Ni2PtSi (I4/mcm, #140) by r2SCAN meta-GGA -> volume 11.9 Å³/atom
Tl3BiCl6 (P42/m, #84) by r2SCAN+rVV10 -> volume 29.0 Å³/atom
LaYCo2Si4 (Amm2) by r2SCAN meta-GGA -> volume 17.0 Å³/atom
Ti4GaAl (P4/mmm, #123) by r2SCAN meta-GGA -> volume 16.4 Å³/atom
Sc2Mn2Si2C (I4/mmm, #139) by r2SCAN meta-GGA -> volume 15.0 Å³/atom
La4BiTeS2 (Imma) by r2SCAN+rVV10 -> volume 29.9 Å³/atom
Sr2NpTe4 (Pbam) by r2SCAN+rVV10 -> volume 36.9 Å³/atom
Y5Sn3 (P63/mcm) by r2SCAN meta-GGA -> volume 28.6 Å³/atom; vs experiment: volume 28.03 Å³/atom (diffraction)
Li4TiOsO6 (C2) by r2SCAN meta-GGA -> volume 8.9 Å³/atom
PdGeTe (Pca21, #29) by r2SCAN meta-GGA -> volume 21.2 Å³/atom
Y5Pt2Ag (I4/mcm, #140) by r2SCAN meta-GGA -> volume 25.3 Å³/atom
C10H18CaO5 (P-1, #2) by r2SCAN+rVV10 -> volume 8.5 Å³/atom
SrCe3V4O16 (P-4m2) by r2SCAN+U -> volume 14.6 Å³/atom
CdZnTiO4 (Cmcm, #63) by r2SCAN meta-GGA -> volume 12.8 Å³/atom
Ca2RuAgN (P4/mmm, #123) by r2SCAN meta-GGA -> volume 19.2 Å³/atom
K4Pa3NbO12 (Im-3m) by r2SCAN meta-GGA -> volume 15.6 Å³/atom
Cs2Gd7SiCl18 (R-3, #148) by r2SCAN+rVV10 -> volume 29.0 Å³/atom
Ta3IrN (Cmcm, #63) by r2SCAN meta-GGA -> volume 14.5 Å³/atom
TlNpVO6 (C2, #5) by r2SCAN+U -> volume 18.3 Å³/atom
TbAu2Al2 (P4/nmm, #129) by r2SCAN meta-GGA -> volume 19.5 Å³/atom
Sc5Hf5Sn6 (Amm2) by r2SCAN meta-GGA -> volume 22.2 Å³/atom
C14H13NO6 (P-1) by r2SCAN+rVV10 -> volume 8.8 Å³/atom
Rh2NiSb (P4/mmm, #123) by r2SCAN meta-GGA -> volume 14.4 Å³/atom
CaAl2Sb2O7 (R32) by r2SCAN meta-GGA -> volume 15.2 Å³/atom